Relaxed structures from a DFT study of interstitial Co in WS2 (P63/mmc)

They can include metastable forms and reference structures, such as a clean host or a free molecule. Learned potentials proposed many of the starting structures, and made any amorphous part.

A periodic cell (1 Co, 76 S and 38 W atoms, charge +2, atomic moments summing to 2.8 μB), relaxed in r2SCAN+rVV10:
115
Lattice="-11.0967 -8.2372 0 -12.6819 5.4914 0 -6.341 0 -12.4942" pbc="T T T"
Co -26.955 -0.918 -12.035
S -15.913 -7.357 -10.896
S -23.775 -4.589 -10.907
S -20.612 -4.574 -10.91
S -17.448 -4.569 -10.911
S -14.266 -4.507 -10.897
S -25.304 -1.865 -10.897
S -22.181 -1.828 -10.907
S -19.022 -1.827 -10.91
S -15.859 -1.821 -10.907
S -12.672 -1.82 -10.907
S -9.507 -1.827 -10.91
S -23.767 0.922 -10.911
S -20.605 0.915 -10.91
S -17.439 0.914 -10.91
S -14.266 0.911 -10.91
S -11.096 0.916 -10.91
S -7.939 0.92 -10.906
S -15.852 3.648 -10.911
S -19.027 3.65 -10.907
W -17.454 -6.391 -9.342
W -14.267 -6.407 -9.332
W -25.369 -3.683 -9.343
W -22.195 -3.66 -9.349
W -19.025 -3.658 -9.349
W -15.872 -3.655 -9.343
W -12.66 -3.655 -9.343
W -23.763 -0.9 -9.343
W -20.603 -0.914 -9.347
W -17.44 -0.912 -9.347
W -14.266 -0.917 -9.348
W -11.092 -0.911 -9.346
W -7.925 -0.913 -9.349
W -22.189 1.833 -9.349
W -19.024 1.826 -9.347
W -15.853 1.826 -9.349
W -12.681 1.824 -9.346
W -9.518 1.833 -9.346
W -17.432 4.554 -9.342
S -15.855 -7.323 -7.789
S -20.611 -4.573 -7.788
S -17.445 -4.571 -7.777
S -14.266 -4.573 -7.789
S -11.087 -4.571 -7.778
S -25.361 -1.833 -7.79
S -22.188 -1.83 -7.786
S -19.022 -1.829 -7.786
S -15.854 -1.826 -7.785
S -12.677 -1.826 -7.785
S -9.507 -1.828 -7.787
S -20.607 0.916 -7.786
S -17.438 0.915 -7.786
S -14.267 0.911 -7.787
S -11.096 0.916 -7.783
S -7.932 0.918 -7.785
S -19.025 3.657 -7.785
S -15.852 3.65 -7.777
S -12.68 3.654 -7.785
S -17.435 -6.411 -4.701
S -14.272 -6.406 -4.7
S -11.116 -6.404 -4.723
S -22.201 -3.679 -4.723
S -19.015 -3.68 -4.723
S -15.847 -3.664 -4.703
S -12.685 -3.658 -4.702
S -9.524 -3.644 -4.723
S -20.608 -0.915 -4.727
S -17.417 -0.912 -4.723
S -14.261 -0.915 -4.701
S -11.099 -0.91 -4.7
S -7.926 -0.909 -4.703
S -4.753 -0.911 -4.701
S -19.011 1.847 -4.723
S -15.848 1.833 -4.702
S -12.685 1.826 -4.701
S -9.512 1.826 -4.702
S -14.272 4.574 -4.703
W -20.608 -4.574 -3.152
W -11.095 -4.577 -3.152
W -7.926 -4.543 -3.184
W -22.221 -1.846 -3.183
W -18.994 -1.847 -3.184
W -17.439 0.915 -3.153
W -12.686 -7.322 -3.144
W -17.435 -4.58 -3.145
W -14.266 -4.577 -3.139
W -15.847 -1.831 -3.145
W -12.679 -1.829 -3.138
W -9.513 -1.825 -3.145
W -6.339 -1.826 -3.145
W -14.268 0.914 -3.139
W -11.098 0.917 -3.138
W -7.926 0.917 -3.139
W -4.756 0.916 -3.137
W -15.854 3.661 -3.139
W -12.685 3.658 -3.145
S -20.607 -0.915 -1.708
S -14.266 -6.407 -1.578
S -11.095 -6.41 -1.595
S -22.196 -3.658 -1.596
S -19.021 -3.658 -1.596
S -15.852 -3.661 -1.581
S -12.676 -3.664 -1.582
S -9.507 -3.66 -1.596
S -6.345 -3.66 -1.596
S -17.439 -0.919 -1.596
S -14.267 -0.918 -1.579
S -11.095 -0.913 -1.578
S -7.926 -0.914 -1.581
S -4.757 -0.915 -1.578
S -15.858 1.827 -1.583
S -12.685 1.831 -1.578
S -9.512 1.838 -1.582
S -6.341 1.832 -1.578
S -14.268 4.576 -1.581

A periodic cell (1 Co, 36 S and 18 W atoms, charge +2, net moment 3 μB), relaxed in HSE06:
55
Lattice="9.5115 0 0 4.7557 8.2372 0 0 0 12.4942" pbc="T T T"
Co 3.169 1.832 0.425
S 7.926 0.92 1.635
S 6.348 3.666 1.628
S 9.507 3.666 1.626
S 4.759 6.406 1.634
S 7.928 6.402 1.626
S 11.095 6.407 1.63
S 1.534 0.886 1.663
S 4.81 0.884 1.66
S 3.17 3.727 1.66
W 3.166 1.827 3.202
W 6.35 1.842 3.187
W 9.493 1.841 3.187
W 4.771 4.577 3.187
W 7.923 4.574 3.174
W 11.073 4.579 3.187
W 6.342 7.299 3.187
W 9.503 7.299 3.187
W 12.676 7.317 3.178
S 1.579 0.912 4.731
S 4.761 0.912 4.731
S 7.925 0.913 4.732
S 3.171 3.669 4.73
S 6.35 3.667 4.738
S 9.505 3.666 4.739
S 4.753 6.407 4.733
S 7.927 6.399 4.739
S 11.098 6.407 4.735
S 3.171 1.83 7.764
S 6.358 1.835 7.763
S 9.494 1.833 7.763
S 4.769 4.587 7.763
S 7.927 4.576 7.781
S 11.083 4.587 7.762
S 6.335 7.304 7.763
S 9.516 7.303 7.761
S 12.68 7.319 7.781
W 1.558 0.9 9.289
W 4.793 0.898 9.29
W 7.93 0.92 9.326
W 3.174 3.703 9.29
W 6.344 3.663 9.323
W 9.518 3.662 9.322
W 4.761 6.408 9.326
W 7.93 6.414 9.322
W 11.097 6.407 9.325
S 3.171 1.83 10.732
S 6.339 1.826 10.867
S 9.513 1.825 10.866
S 4.752 4.575 10.867
S 7.927 4.576 10.87
S 11.098 4.575 10.869
S 6.338 7.323 10.866
S 9.512 7.322 10.869
S 12.68 7.319 10.876

A periodic cell (1 Co, 36 S and 18 W atoms, charge +1, net moment 2 μB), relaxed in HSE06 with forces of up to 0.17 eV/Å left:
55
Lattice="9.5115 0 0 4.7557 8.2372 0 0 0 12.4942" pbc="T T T"
Co 3.061 1.801 0.425
S 4.796 0.91 1.637
S 7.928 0.923 1.634
S 3.187 3.702 1.642
S 6.353 3.67 1.627
S 9.515 3.661 1.628
S 4.765 6.405 1.636
S 7.927 6.409 1.628
S 11.102 6.411 1.626
S 1.493 0.86 1.655
W 3.165 1.826 3.192
W 6.349 1.842 3.182
W 9.49 1.838 3.199
W 4.772 4.576 3.185
W 7.932 4.578 3.174
W 11.087 4.576 3.178
W 6.34 7.297 3.201
W 9.508 7.312 3.177
W 12.681 7.32 3.178
S 1.587 0.916 4.734
S 4.761 0.917 4.723
S 7.921 0.914 4.738
S 3.174 3.665 4.724
S 6.357 3.668 4.732
S 9.515 3.674 4.736
S 4.752 6.404 4.738
S 7.943 6.402 4.737
S 11.1 6.41 4.724
S 3.174 1.831 7.763
S 6.359 1.834 7.764
S 9.501 1.831 7.77
S 4.77 4.588 7.763
S 7.926 4.575 7.782
S 11.081 4.584 7.763
S 6.339 7.311 7.77
S 9.512 7.303 7.764
S 12.68 7.32 7.782
W 1.575 0.909 9.301
W 4.789 0.902 9.291
W 7.932 0.919 9.327
W 3.176 3.697 9.289
W 6.344 3.662 9.323
W 9.517 3.662 9.324
W 4.762 6.41 9.326
W 7.93 6.412 9.324
W 11.096 6.406 9.325
S 3.197 1.846 10.765
S 6.337 1.823 10.867
S 9.518 1.825 10.87
S 4.749 4.574 10.866
S 7.925 4.573 10.874
S 11.101 4.572 10.868
S 6.341 7.327 10.87
S 9.512 7.324 10.869
S 12.679 7.317 10.875

A periodic cell (1 Co, 36 S and 18 W atoms, net moment 1 μB), relaxed in HSE06 with forces of up to 0.22 eV/Å left:
55
Lattice="9.5115 0 0 4.7557 8.2372 0 0 0 12.4942" pbc="T T T"
Co 3.151 1.822 0.518
S 1.551 0.898 1.558
S 4.774 0.912 1.57
S 7.929 0.923 1.588
S 3.176 3.681 1.569
S 6.34 3.663 1.582
S 9.516 3.663 1.584
S 4.761 6.408 1.587
S 7.929 6.411 1.584
S 11.098 6.408 1.588
W 6.34 1.831 3.13
W 9.504 1.832 3.139
W 4.755 4.574 3.13
W 7.921 4.572 3.126
W 11.088 4.572 3.138
W 6.339 7.314 3.137
W 9.504 7.314 3.137
W 12.68 7.32 3.13
W 3.166 1.826 3.166
S 1.582 0.913 4.685
S 4.764 0.912 4.683
S 7.925 0.914 4.681
S 3.172 3.669 4.684
S 6.344 3.663 4.678
S 9.508 3.666 4.682
S 4.754 6.407 4.681
S 7.929 6.403 4.681
S 11.102 6.41 4.681
S 3.17 1.83 7.822
S 6.347 1.834 7.811
S 9.507 1.832 7.814
S 4.762 4.578 7.812
S 7.926 4.576 7.823
S 11.089 4.578 7.812
S 6.34 7.315 7.814
S 9.511 7.313 7.811
S 12.681 7.32 7.819
W 1.58 0.912 9.358
W 4.774 0.91 9.352
W 7.931 0.921 9.365
W 3.174 3.68 9.354
W 6.344 3.663 9.366
W 9.518 3.662 9.367
W 4.763 6.408 9.365
W 7.93 6.413 9.367
W 11.098 6.408 9.362
S 3.176 1.832 10.886
S 6.338 1.825 10.91
S 9.513 1.824 10.912
S 4.751 4.575 10.911
S 7.926 4.575 10.914
S 11.1 4.576 10.911
S 6.338 7.323 10.912
S 9.514 7.323 10.91
S 12.68 7.32 10.911

A periodic cell (1 Co, 36 S and 18 W atoms, charge +3), relaxed in HSE06 with forces of up to 0.12 eV/Å left:
55
Lattice="9.5115 0 0 4.7557 8.2372 0 0 0 12.4942" pbc="T T T"
Co 14.215 8.2 -0.001
S 1.558 0.902 1.57
S 4.755 0.913 1.557
S 7.969 0.898 1.581
S 3.163 3.663 1.556
S 6.354 3.671 1.555
S 9.518 3.666 1.576
S 7.929 6.414 1.577
S 11.105 6.415 1.578
S 4.762 6.454 1.58
W 3.168 1.831 3.098
W 6.332 1.833 3.088
W 9.502 1.841 3.135
W 4.748 4.566 3.088
W 7.926 4.579 3.111
W 11.095 4.578 3.115
W 6.345 7.312 3.139
W 9.509 7.326 3.114
W 12.671 7.321 3.14
S 4.759 0.939 4.643
S 3.186 3.659 4.645
S 6.333 3.662 4.638
S 1.596 0.929 4.655
S 7.911 0.936 4.664
S 9.512 3.679 4.666
S 4.756 6.392 4.66
S 7.939 6.409 4.668
S 11.092 6.411 4.668
S 3.179 1.826 7.82
S 6.329 1.83 7.82
S 9.511 1.84 7.834
S 4.756 4.558 7.819
S 7.943 4.58 7.845
S 11.084 4.574 7.843
S 6.359 7.309 7.828
S 9.512 7.303 7.846
S 12.663 7.304 7.825
W 7.92 0.921 9.347
W 4.763 6.399 9.347
W 1.601 0.92 9.353
W 4.761 0.912 9.376
W 3.17 3.665 9.373
W 6.35 3.664 9.373
W 9.517 3.666 9.397
W 7.934 6.407 9.399
W 11.095 6.405 9.398
S 3.166 1.827 10.909
S 6.34 1.828 10.91
S 9.506 1.787 10.919
S 4.754 4.576 10.908
S 7.918 4.567 10.934
S 11.098 4.569 10.932
S 6.302 7.336 10.914
S 9.511 7.326 10.931
S 12.717 7.344 10.896

A periodic cell (1 Co, 36 S and 18 W atoms, charge +2, net moment 3 μB), relaxed in DD-RSH-CAM with forces of up to 0.11 eV/Å left:
55
Lattice="9.5115 0 0 4.7557 8.2372 0 0 0 12.4942" pbc="T T T"
Co 3.169 1.833 0.388
S 6.348 3.667 1.648
S 9.508 3.667 1.646
S 7.928 6.403 1.645
S 11.094 6.406 1.65
S 1.529 0.884 1.691
S 4.816 0.881 1.688
S 7.926 0.922 1.655
S 3.17 3.734 1.688
S 4.76 6.405 1.655
W 3.166 1.827 3.234
W 6.353 1.844 3.211
W 9.49 1.843 3.211
W 4.774 4.578 3.211
W 7.925 4.575 3.194
W 11.072 4.58 3.211
W 6.342 7.296 3.211
W 9.504 7.297 3.21
W 12.676 7.317 3.199
S 1.577 0.911 4.757
S 4.766 0.911 4.755
S 7.925 0.913 4.756
S 3.171 3.671 4.757
S 6.354 3.669 4.761
S 9.503 3.667 4.762
S 4.753 6.407 4.757
S 7.928 6.397 4.762
S 11.098 6.407 4.757
S 3.171 1.831 7.733
S 6.363 1.837 7.74
S 9.488 1.833 7.74
S 4.774 4.59 7.74
S 11.078 4.59 7.739
S 6.333 7.299 7.74
S 9.516 7.298 7.739
S 7.927 4.577 7.765
S 12.679 7.319 7.764
W 1.553 0.897 9.258
W 4.799 0.895 9.259
W 7.929 0.92 9.309
W 3.174 3.709 9.259
W 6.344 3.663 9.305
W 9.519 3.661 9.304
W 4.762 6.407 9.309
W 7.93 6.415 9.303
W 11.095 6.406 9.308
S 3.171 1.829 10.676
S 6.335 1.824 10.848
S 9.516 1.823 10.847
S 4.749 4.571 10.849
S 6.338 7.327 10.848
S 7.928 4.576 10.853
S 11.101 4.572 10.851
S 9.511 7.325 10.85
S 12.679 7.318 10.858

A periodic cell (1 Co, 36 S and 18 W atoms, charge +1, net moment 2 μB), relaxed in DD-RSH-CAM with forces of up to 0.24 eV/Å left:
55
Lattice="9.5115 0 0 4.7557 8.2372 0 0 0 12.4942" pbc="T T T"
Co 3.057 1.793 0.414
S 7.929 0.925 1.649
S 6.355 3.671 1.64
S 9.516 3.663 1.642
S 4.765 6.405 1.649
S 7.929 6.411 1.641
S 11.102 6.41 1.641
S 1.479 0.856 1.667
S 4.81 0.901 1.653
S 3.184 3.715 1.657
W 3.166 1.826 3.196
W 6.351 1.843 3.197
W 9.489 1.841 3.216
W 4.773 4.576 3.199
W 7.933 4.579 3.188
W 11.087 4.577 3.196
W 6.341 7.295 3.215
W 9.509 7.312 3.195
W 12.682 7.32 3.192
S 1.591 0.919 4.745
S 4.758 0.921 4.735
S 3.176 3.66 4.737
S 6.359 3.67 4.747
S 11.101 6.41 4.743
S 7.921 0.914 4.753
S 9.514 3.676 4.753
S 4.753 6.404 4.753
S 7.942 6.402 4.753
S 3.173 1.83 7.742
S 6.362 1.835 7.75
S 4.773 4.59 7.749
S 11.077 4.586 7.747
S 9.512 7.299 7.748
S 9.499 1.831 7.757
S 7.925 4.575 7.771
S 6.338 7.309 7.756
S 12.679 7.319 7.772
W 1.574 0.908 9.284
W 4.792 0.901 9.271
W 7.931 0.919 9.317
W 3.176 3.7 9.27
W 6.343 3.662 9.312
W 9.517 3.661 9.312
W 4.762 6.409 9.316
W 7.93 6.412 9.313
W 11.094 6.405 9.313
S 3.2 1.847 10.732
S 6.335 1.822 10.855
S 9.52 1.824 10.859
S 4.747 4.572 10.855
S 7.924 4.573 10.863
S 11.102 4.57 10.856
S 6.341 7.328 10.86
S 9.511 7.326 10.857
S 12.678 7.317 10.865

A periodic cell (1 Co, 36 S and 18 W atoms, charge +3), relaxed in DD-RSH-CAM with forces of up to 0.11 eV/Å left:
55
Lattice="9.5115 0 0 4.7557 8.2372 0 0 0 12.4942" pbc="T T T"
Co 14.219 8.202 0
S 1.577 0.913 1.6
S 4.757 0.914 1.582
S 7.946 0.911 1.612
S 3.167 3.664 1.582
S 6.35 3.668 1.581
S 9.517 3.664 1.597
S 4.763 6.426 1.611
S 7.929 6.413 1.598
S 11.105 6.414 1.598
W 3.171 1.833 3.13
W 6.33 1.833 3.125
W 4.748 4.566 3.125
W 7.923 4.578 3.137
W 11.094 4.577 3.139
W 9.508 7.325 3.138
W 9.507 1.841 3.159
W 6.347 7.316 3.162
W 12.67 7.319 3.163
S 1.596 0.93 4.684
S 4.758 0.933 4.673
S 7.916 0.934 4.688
S 3.18 3.663 4.675
S 6.338 3.666 4.671
S 9.513 3.679 4.689
S 4.758 6.399 4.686
S 7.938 6.411 4.69
S 11.092 6.412 4.691
S 3.178 1.825 7.799
S 6.33 1.828 7.798
S 9.512 1.836 7.805
S 4.756 4.559 7.797
S 7.936 4.575 7.814
S 11.089 4.57 7.812
S 6.355 7.31 7.802
S 9.51 7.308 7.815
S 12.666 7.306 7.799
W 1.599 0.92 9.33
W 7.921 0.922 9.324
W 3.172 3.664 9.348
W 6.349 3.664 9.349
W 4.762 6.399 9.324
W 4.761 0.914 9.351
W 9.516 3.668 9.362
W 7.936 6.405 9.363
W 11.093 6.403 9.36
S 3.166 1.827 10.89
S 6.341 1.827 10.89
S 9.505 1.811 10.888
S 4.753 4.578 10.888
S 7.919 4.568 10.908
S 11.096 4.57 10.905
S 6.322 7.325 10.883
S 9.51 7.323 10.905
S 12.692 7.33 10.868

A periodic cell (36 S and 18 W atoms), relaxed in DD-RSH-CAM:
54
Lattice="9.5115 0 0 4.7557 8.2372 0 0 0 12.4942" pbc="T T T"
S 1.586 0.912 1.605
S 4.755 0.913 1.605
S 7.926 0.912 1.604
S 3.17 3.658 1.607
S 6.341 3.658 1.604
S 9.51 3.658 1.605
S 4.755 6.403 1.604
S 7.926 6.402 1.604
S 11.096 6.404 1.604
W 3.165 1.822 3.157
W 6.336 1.822 3.155
W 9.508 1.822 3.155
W 4.751 4.568 3.155
W 7.921 4.567 3.156
W 11.092 4.569 3.155
W 6.335 7.314 3.154
W 9.506 7.314 3.154
W 12.676 7.315 3.156
S 1.586 0.911 4.705
S 4.755 0.911 4.705
S 7.927 0.913 4.705
S 3.17 3.657 4.704
S 6.34 3.656 4.706
S 9.512 3.656 4.705
S 4.757 6.403 4.705
S 7.926 6.403 4.705
S 11.095 6.403 4.705
S 3.17 1.829 7.791
S 6.341 1.83 7.791
S 9.51 1.829 7.791
S 4.755 4.575 7.791
S 7.926 4.575 7.791
S 11.096 4.576 7.791
S 6.34 7.32 7.791
S 9.512 7.32 7.791
S 12.682 7.321 7.792
W 1.589 0.918 9.341
W 4.76 0.919 9.341
W 7.931 0.919 9.341
W 3.175 3.663 9.341
W 6.346 3.664 9.341
W 9.516 3.665 9.341
W 4.76 6.409 9.341
W 7.931 6.41 9.341
W 11.101 6.41 9.341
S 3.17 1.829 10.889
S 6.34 1.829 10.892
S 9.512 1.829 10.892
S 4.755 4.574 10.891
S 7.926 4.575 10.892
S 11.097 4.574 10.891
S 6.341 7.321 10.892
S 9.511 7.321 10.892
S 12.682 7.32 10.892

A periodic cell (1 Co, 36 S and 18 W atoms, net moment 1 μB), relaxed in HSE06 with forces of up to 0.31 eV/Å left:
55
Lattice="9.5115 0 0 4.7557 8.2372 0 0 0 12.4942" pbc="T T T"
Co 3.088 1.919 0.496
S 1.514 0.849 1.564
S 4.791 0.898 1.576
S 7.925 0.915 1.612
S 6.35 3.669 1.61
S 9.516 3.659 1.603
S 3.195 3.758 1.579
S 4.76 6.404 1.615
S 7.928 6.392 1.604
S 11.098 6.408 1.615
W 3.158 1.84 3.119
W 6.339 1.839 3.154
W 9.504 1.831 3.158
W 4.77 4.579 3.17
W 7.931 4.569 3.158
W 11.09 4.57 3.161
W 6.345 7.294 3.166
W 9.496 7.307 3.156
W 12.68 7.318 3.158
S 1.609 0.921 4.683
S 4.733 0.925 4.678
S 7.925 0.916 4.704
S 3.174 3.644 4.694
S 6.354 3.656 4.713
S 9.515 3.654 4.709
S 4.757 6.41 4.718
S 7.934 6.397 4.712
S 11.092 6.407 4.706
S 3.173 1.826 7.805
S 6.347 1.831 7.795
S 9.507 1.83 7.795
S 4.762 4.577 7.792
S 7.928 4.575 7.801
S 11.092 4.577 7.793
S 6.34 7.315 7.793
S 9.513 7.315 7.794
S 12.682 7.321 7.801
W 1.581 0.909 9.338
W 4.774 0.908 9.34
W 7.931 0.92 9.348
W 3.177 3.675 9.335
W 6.344 3.663 9.346
W 9.518 3.661 9.346
W 4.762 6.407 9.346
W 7.931 6.412 9.346
W 11.1 6.407 9.345
S 3.178 1.821 10.875
S 6.341 1.827 10.893
S 9.515 1.825 10.893
S 4.752 4.572 10.891
S 7.927 4.574 10.893
S 11.101 4.572 10.891
S 6.34 7.322 10.893
S 9.515 7.317 10.894
S 12.682 7.319 10.893

A periodic cell (1 Co, 36 S and 18 W atoms, charge -1), relaxed in HSE06 with forces of up to 0.21 eV/Å left:
55
Lattice="9.5115 0 0 4.7557 8.2372 0 0 0 12.4942" pbc="T T T"
Co 3.163 1.831 0.56
S 1.534 0.889 1.517
S 4.802 0.9 1.518
S 3.179 3.706 1.518
S 7.925 0.921 1.589
S 6.343 3.663 1.582
S 9.512 3.663 1.579
S 4.757 6.404 1.588
S 7.927 6.406 1.578
S 11.1 6.408 1.59
W 3.165 1.828 3.106
W 6.339 1.836 3.136
W 9.503 1.836 3.135
W 4.759 4.57 3.136
W 7.924 4.574 3.13
W 11.089 4.566 3.132
W 6.342 7.311 3.133
W 9.5 7.317 3.13
W 12.68 7.321 3.132
S 1.602 0.925 4.663
S 4.738 0.924 4.663
S 7.926 0.915 4.684
S 3.17 3.642 4.665
S 6.345 3.664 4.683
S 9.511 3.663 4.681
S 4.757 6.408 4.683
S 7.926 6.407 4.679
S 11.096 6.407 4.678
S 3.17 1.83 7.834
S 6.34 1.832 7.818
S 9.51 1.831 7.818
S 4.758 4.573 7.819
S 7.928 4.576 7.823
S 11.095 4.574 7.82
S 6.341 7.319 7.817
S 9.511 7.321 7.819
S 12.682 7.321 7.82
W 1.585 0.915 9.37
W 4.762 0.916 9.371
W 7.93 0.921 9.368
W 3.174 3.667 9.373
W 6.345 3.662 9.368
W 9.518 3.661 9.37
W 4.763 6.408 9.367
W 7.93 6.414 9.368
W 11.099 6.408 9.365
S 6.337 1.828 10.917
S 9.514 1.825 10.918
S 4.755 4.573 10.917
S 7.927 4.576 10.916
S 11.098 4.575 10.916
S 6.34 7.324 10.918
S 9.513 7.322 10.916
S 12.682 7.32 10.913
S 3.165 1.829 10.958

A periodic cell (1 Co, 36 S and 18 W atoms, charge +1, net moment 2 μB), relaxed in HSE06 with forces of up to 0.15 eV/Å left:
55
Lattice="9.5115 0 0 4.7557 8.2372 0 0 0 12.4942" pbc="T T T"
Co 3.145 1.943 0.423
S 1.556 0.88 1.643
S 4.784 0.89 1.639
S 7.927 0.912 1.633
S 6.342 3.665 1.633
S 9.517 3.663 1.632
S 4.764 6.402 1.639
S 7.929 6.398 1.629
S 11.094 6.405 1.636
S 3.175 3.768 1.654
W 3.161 1.826 3.194
W 6.34 1.831 3.18
W 9.499 1.828 3.181
W 4.767 4.577 3.202
W 7.923 4.564 3.177
W 11.076 4.58 3.199
W 6.341 7.295 3.188
W 9.501 7.3 3.185
W 12.676 7.31 3.181
S 1.586 0.911 4.726
S 4.756 0.913 4.723
S 7.926 0.911 4.725
S 3.171 3.66 4.736
S 6.355 3.654 4.738
S 9.504 3.652 4.737
S 4.757 6.41 4.742
S 7.929 6.394 4.736
S 11.096 6.412 4.739
S 3.171 1.827 7.762
S 6.356 1.837 7.763
S 9.495 1.836 7.762
S 4.763 4.581 7.767
S 7.927 4.577 7.78
S 11.089 4.581 7.766
S 6.334 7.303 7.761
S 9.517 7.303 7.761
S 12.68 7.32 7.779
W 1.568 0.904 9.289
W 4.787 0.902 9.291
W 7.932 0.923 9.323
W 3.177 3.686 9.299
W 6.347 3.667 9.322
W 9.521 3.665 9.321
W 4.763 6.409 9.324
W 7.933 6.418 9.32
W 11.102 6.408 9.323
S 3.17 1.801 10.768
S 6.336 1.825 10.863
S 9.516 1.825 10.863
S 4.749 4.57 10.867
S 7.926 4.577 10.869
S 11.101 4.569 10.868
S 6.336 7.326 10.863
S 9.514 7.322 10.865
S 12.68 7.32 10.872

A periodic cell (1 Co, 36 S and 18 W atoms, net moment 1 μB), relaxed in DD-RSH-CAM with forces of up to 0.22 eV/Å left:
55
Lattice="9.5115 0 0 4.7557 8.2372 0 0 0 12.4942" pbc="T T T"
Co 3.131 1.953 0.436
S 1.531 0.849 1.623
S 4.788 0.885 1.638
S 7.924 0.913 1.639
S 6.345 3.661 1.643
S 9.513 3.656 1.631
S 3.189 3.805 1.633
S 4.763 6.409 1.646
S 7.929 6.376 1.633
S 11.093 6.406 1.648
W 6.34 1.831 3.191
W 9.501 1.83 3.187
W 3.164 1.894 3.183
W 4.77 4.589 3.212
W 7.929 4.561 3.191
W 11.088 4.572 3.202
W 6.353 7.268 3.204
W 9.486 7.287 3.199
W 12.679 7.318 3.19
S 1.608 0.912 4.721
S 4.73 0.918 4.723
S 7.928 0.914 4.738
S 9.507 3.646 4.747
S 11.091 6.407 4.745
S 6.357 3.649 4.751
S 3.177 3.676 4.757
S 4.758 6.415 4.759
S 7.931 6.376 4.754
S 3.171 1.826 7.748
S 6.359 1.837 7.754
S 9.492 1.835 7.753
S 4.767 4.582 7.757
S 7.928 4.576 7.773
S 11.087 4.582 7.756
S 6.336 7.302 7.751
S 9.517 7.303 7.754
S 12.681 7.32 7.772
W 1.565 0.901 9.28
W 4.784 0.902 9.283
W 7.929 0.918 9.318
W 3.174 3.68 9.288
W 6.345 3.663 9.317
W 9.519 3.662 9.316
W 4.76 6.408 9.318
W 7.931 6.412 9.314
W 11.102 6.405 9.319
S 3.169 1.807 10.758
S 6.334 1.825 10.863
S 9.518 1.823 10.862
S 4.748 4.569 10.863
S 7.928 4.577 10.868
S 11.104 4.567 10.864
S 6.339 7.328 10.859
S 9.513 7.325 10.861
S 12.682 7.32 10.873

A periodic cell (1 Co, 36 S and 18 W atoms, charge -1), relaxed in DD-RSH-CAM with forces of up to 0.13 eV/Å left:
55
Lattice="9.5115 0 0 4.7557 8.2372 0 0 0 12.4942" pbc="T T T"
Co 3.162 1.825 0.567
S 1.535 0.89 1.5
S 4.804 0.902 1.506
S 3.18 3.708 1.503
S 7.926 0.922 1.574
S 6.344 3.664 1.57
S 9.511 3.664 1.565
S 4.757 6.405 1.572
S 7.927 6.407 1.564
S 11.099 6.408 1.575
W 3.169 1.828 3.097
W 6.34 1.835 3.126
W 9.502 1.836 3.125
W 4.759 4.572 3.124
W 7.925 4.575 3.119
W 11.088 4.566 3.12
W 6.342 7.311 3.123
W 9.499 7.316 3.121
W 12.68 7.32 3.12
S 1.601 0.924 4.655
S 4.741 0.923 4.658
S 7.927 0.915 4.676
S 3.17 3.645 4.657
S 6.345 3.665 4.673
S 9.51 3.663 4.671
S 4.757 6.409 4.674
S 7.925 6.407 4.67
S 11.095 6.406 4.668
S 3.17 1.831 7.843
S 6.34 1.831 7.827
S 9.51 1.83 7.827
S 4.757 4.573 7.827
S 7.927 4.575 7.832
S 11.095 4.574 7.827
S 6.341 7.319 7.825
S 9.511 7.321 7.827
S 12.682 7.32 7.829
W 1.584 0.914 9.38
W 4.763 0.915 9.382
W 7.929 0.92 9.379
W 3.173 3.67 9.384
W 6.344 3.662 9.379
W 9.519 3.661 9.381
W 4.763 6.408 9.379
W 7.93 6.413 9.38
W 11.1 6.409 9.377
S 6.338 1.828 10.931
S 9.513 1.825 10.932
S 4.755 4.574 10.931
S 7.927 4.575 10.93
S 11.097 4.577 10.931
S 6.34 7.322 10.932
S 9.513 7.321 10.93
S 12.682 7.32 10.927
S 3.163 1.829 10.964

A periodic cell (1 Co, 36 S and 18 W atoms, charge -1), relaxed in DD-RSH-CAM with forces of up to 0.19 eV/Å left:
55
Lattice="9.5115 0 0 4.7557 8.2372 0 0 0 12.4942" pbc="T T T"
Co 3.166 1.839 0.493
S 1.495 0.865 1.562
S 4.842 0.871 1.562
S 7.925 0.928 1.633
S 6.348 3.665 1.607
S 9.508 3.664 1.602
S 3.177 3.765 1.56
S 4.765 6.402 1.628
S 7.927 6.4 1.605
S 11.093 6.405 1.621
W 3.169 1.833 3.165
W 6.343 1.855 3.178
W 9.499 1.853 3.181
W 4.778 4.569 3.178
W 7.926 4.573 3.162
W 11.073 4.571 3.174
W 6.352 7.297 3.181
W 9.493 7.3 3.175
W 12.674 7.312 3.161
S 1.594 0.92 4.71
S 4.748 0.916 4.71
S 7.925 0.914 4.719
S 3.169 3.658 4.713
S 6.354 3.667 4.729
S 9.504 3.666 4.726
S 4.759 6.407 4.72
S 7.927 6.397 4.725
S 11.089 6.404 4.715
S 3.172 1.831 7.783
S 6.354 1.837 7.775
S 9.497 1.832 7.774
S 4.771 4.581 7.776
S 7.931 4.578 7.805
S 11.082 4.585 7.775
S 6.332 7.307 7.774
S 9.517 7.304 7.775
S 12.678 7.319 7.798
W 1.558 0.898 9.309
W 4.79 0.894 9.31
W 7.928 0.925 9.342
W 3.171 3.703 9.31
W 6.341 3.658 9.341
W 9.527 3.652 9.343
W 4.765 6.404 9.341
W 7.928 6.428 9.342
W 11.091 6.402 9.339
S 3.17 1.83 10.813
S 6.33 1.824 10.893
S 9.52 1.818 10.896
S 4.749 4.569 10.892
S 7.929 4.579 10.887
S 11.104 4.573 10.895
S 6.334 7.333 10.895
S 9.515 7.328 10.895
S 12.679 7.319 10.893
